First-principles data

Task: estimate the r2SCAN+U result for Li$_2$Ni$_3$O$_2$F$_4$ (C2/m, no. 12).
Answer: formation energy per atom -2.17 eV per atom

Q: What does r2SCAN+rVV10 give for Sr$_7$Mg$_2$Sb$_2$Te$_6$ (P$\bar{3}$m1, no. 164)?
A: The formation energy per atom is -1.67 eV per atom.

Q: What does optB86b-vdW give for NbS$_2$Cl$_2$ (C2/m, no. 12)?
A: The theoretical density is 3.51 g/cm³ and the E$_{hull}$ (compound itself excluded from the hull) is -38 meV per atom.
In the lab, NbS2Cl2 (C2/m) shows a density of 3.45 g/cm³ (monoclinic, X-ray density).

Task: estimate the r2SCAN result for the (104) surface of CaFe2Si2 (I4/mmm).
Answer: vacuum work function 3.54 eV

Task: estimate the r2SCAN result for V4Au2C2N (P-3m1).
Answer: formation energy per atom -0.63 eV per atom

Task: estimate the PBEsol result for Cs$_2$Zr$_9$C$_6$Bi$_2$Te$_2$ (R$\bar{3}$, no. 148).
Answer: magnetization M 0.00 Bohr magnetons per atom

Task: estimate the r2SCAN result for KCaVO$_4$ (Pnma, no. 62).
Answer: volume per atom 14.3 Å3/atom

Q: What does r2SCAN+rVV10 give for the (10$\bar{1}$3) surface of BaAc$_2$GeSe$_2$ (P$\bar{3}$m1, no. 164)?
A: The specific surface energy is 0.75 J/m^2.

Q: What does HSE06, with the vacuum from r2SCAN+rVV10 give for the (101) surface of anatase TiO$_2$ (I4$_1$/amd, no. 141)?
A: The IP (HSE06) is 8.33 eV and the EA (HSE06, most stable surface) is 4.71 eV.
Measurements on it find an ionisation energy of 8.07 eV ((101) face, photoelectron spectroscopy). Measurements on TiO2 (anatase, I41/amd) find an electron affinity of 4.1 eV (conduction band minimum relative to vacuum).

Q: What does r2SCAN give for W$_2$B (I4/mcm, no. 140)?
A: The magnetization M is 0.00 Bohr magnetons per atom.

Q: What does r2SCAN give for Co$_3$IrSb$_4$S$_4$ (R3, no. 146)?
A: The bulk modulus B is 124 GPa.

Q: What does rev-vdW-DF2 give for Hg$_3$Zr$_2$Ti$_3$Br$_{10}$ (Cm, no. 8)?
A: The magnetization M is 0.00 Bohr magnetons per atom.

Task: estimate the r2SCAN result for the (001) surface of CaGaGeN3 (Cc) (remark: may be polar).
Answer: specific surface energy 1.89 J/m^2

Q: What does r2SCAN give for HgS (Pm$\bar{3}$n, no. 223)?
A: The formation energy per atom is -0.12 eV per atom.
Experiment gives HgS (α (cinnabar), P3121) a formation enthalpy of -58.2 kJ/mol (298 K).

Task: estimate the r2SCAN+U result for MoO$_3$ (Pna2$_1$, no. 33).
Answer: formation energy per atom -1.89 eV per atom
As measured, MoO3 (Pnma) has a formation enthalpy of -745.3 kJ/mol (298 K, Kubaschewski thermochemical tables).

Task: estimate the r2SCAN result for GdCu$_{11}$(PO$_4$)$_4$ (Pm, no. 6) (remark: the magnetic order is undecided).
Answer: magnetization M 0.28 Bohr magnetons per atom

Task: estimate the r2SCAN result for PdPtAg (P$\bar{3}$m1, no. 164).
Answer: formation energy per atom -0.03 eV per atom

Q: What does r2SCAN give for CaHf2ZrN4 (P63/mmc)?
A: The volume per atom is 12.4 Å3/atom.

Task: estimate the r2SCAN result for Sr$_4$ZrTiGe$_2$O$_{12}$ (P3$_2$21, no. 154).
Answer: formation energy per atom -2.98 eV per atom

Task: estimate the r2SCAN result for Zr$_4$Ta$_4$C$_7$ (I4/mmm, no. 139).
Answer: magnetization M 0.00 Bohr magnetons per atom

Task: estimate the r2SCAN result for LiCd$_2$AlSiP$_4$ (C2, no. 5).
Answer: bulk modulus B 76 GPa

Task: estimate the r2SCAN+rVV10 result for AlZr3Ge2Te3 (P3m1).
Answer: theoretical density 6.02 g/cm³, E$_{hull}$ (compound itself excluded from the hull) 67 meV per atom, cohesion energy 4.97 eV per atom and density of states at the Fermi energy 0.22 per eV per atom

Q: What does r2SCAN give for Tb$_2$MgNi$_2$ (P4/mbm, no. 127)?
A: The shear modulus G is 27 GPa and the tensile modulus is 73 GPa.

Q: What does HSEsol give for Mg$_{24}$In$_2$Te$_{13}$Se$_{13}$ (R3, no. 146)?
A: The volume per atom is 29.6 Å3/atom.

Q: What does r2SCAN give for ZrSiO (P4/nmm)?
A: The formation energy per atom is -1.94 eV per atom.

Q: What does r2SCAN+rVV10 give for TiVTe$_2$ (P$\bar{3}$m1, no. 164)?
A: The maximum on-site magnetic moment is 2.48 μ_B, the μ$_{0M}$ is 0.00 T and the lowest energy among non-FM spin configurations, referenced to FM is -64 meV per magnetic atom.

Task: estimate the r2SCAN+rVV10 result for KNa$_2$BiO$_4$ (P2/c, no. 13).
Answer: theoretical density 5.01 g/cm³, E$_{hull}$ (compound itself excluded from the hull) 46 meV per atom and cohesion energy 3.64 eV per atom

Task: estimate the r2SCAN+rVV10 result for KNaGa2Ti4O12 (C2/c).
Answer: bulk modulus B 87 GPa

Q: What does PBEsol give for CaSn$_3$ (Pm$\bar{3}$m, no. 221)?
A: The magnetization M is 0.00 Bohr magnetons per atom.

Task: estimate the r2SCAN result for Nb$_3$Re$_2$Sn$_2$ (I4/mmm, no. 139).
Answer: volume per atom 18.2 Å3/atom

Task: estimate the r2SCAN result for SrMg$_2$Pt$_2$ (I4/mmm, no. 139).
Answer: theoretical electronic band gap 0.00 eV

Q: What does r2SCAN give for Ge2Nb7N6 (P-6m2)?
A: The magnetization M is 0.00 Bohr magnetons per atom.